Ba₂GeO₄ (dibarium germanate) (I4/mmm) by mBJ -> computed band gap E_g 4.07 eV
ZnSiAs2 (R3m) by PET-OMat-S (machine-learned potential) (remark: metallic, and in good metals electrons carry most of the heat; the lattice part leaves out scattering by electrons, so may be too high) -> lattice thermal conductivity (κ_xx + κ_yy + κ_zz)/3 at 300 K 11.52 W/m·K, κ_L (⊥ c, 300 K) 13.10 W/m·K, κ_L along the c axis at 300 K 8.363 W/m·K, isotropic average of the lattice thermal conductivity tensor at 300 K in the absence of isotopic disorder 11.74 W/m·K; vs experiment: ZnSiAs2 (I-42d): thermal conductivity 14 W/(m K) (298 K), thermal conductivity 14 W/(m K) (300 K)
Sr₃CdS₄ (strontium cadmium sulfide) (Pm-3m) by rev-vdW-DF2 -> polycrystalline longitudinal sound velocity 4.929 km/s, polycrystalline shear wave velocity 2.857 km/s, Debye temperature derived from elastic moduli 318.2 K
Sr₃Ta₂O₈ (strontium tantalum oxide) (R-3m) by r²SCAN+D3(BJ)-ATM (remark: doubtful) -> reciprocal of the direction-averaged inverse hole effective mass 2.261 m_e
Ga₃AlAsBi₃ (Pmm2) by TPSS -> electronic density of states near the Fermi level (within about 0.2 eV) 0.052 states/eV per atom
Zr₂TiPd₃Zn₆ intermetallic (Imm2) by DFT-PBEsol -> enthalpy of formation -0.46 eV atom⁻¹
Mg₃Zn₂O₅ (magnesium zinc oxide) (R-3m) by rigid-ion Morse (force field) -> volume 9.3 Å^3/atom
rock salt scandium(III) nitride (Fm-3m) by DFT-PBEsol -> volume 11.1 Å^3/atom; vs experiment: volume 11.46 Å³/atom (diffraction)
MoCoRh₅Pb intermetallic (Pmmm) by DFT (LDA) -> electronic density of states near the Fermi level (within about 0.2 eV) 0.783 states/eV per atom
L12 Pd₃V, +2.25% uniaxial strain along [111] by DFT-r2SCAN (remark: not the ground state) -> mean carrier speed at the Fermi energy 2.929 10⁵ m/s, highest spin moment of any atom 1.749 Bohr magnetons
Ga₃In₂P₃Sb₂ (R3m) by MACE-MPA-0 (machine-learned potential) -> Hill-averaged shear modulus G_H 22.61 GPa, VRH Young's modulus 59.55 GPa, elastic stiffness c11 86.98 GPa, elastic stiffness c12 36.29 GPa, elastic stiffness c13 34.82 GPa, elastic stiffness c33 103.1 GPa
SrScAgSe₃ (strontium scandium silver selenide) (Cmcm) by BLYP -> enthalpy of formation -1.52 eV atom⁻¹
YGa₃Al₂ intermetallic (P-3m1) by MACE-MPA-0 (machine-learned potential) -> enthalpy of formation -0.31 eV atom⁻¹
Y2BiO2 (I4/mmm) by SCAN+rVV10 -> volume 19.8 Å^3/atom
AuPAs (P3m1) by rMS-RPBEl -> volume 17.6 Å^3/atom
Ba₃Pt₂AuAs₃ (barium platinum gold arsenide) (R32) by DFT (LDA) (remark: doubtful: it includes the strain energy of another functional's geometry) -> alloy formation enthalpy from the P-6m2 parent compounds BaAuAs and BaPtAs -6.624 meV/atom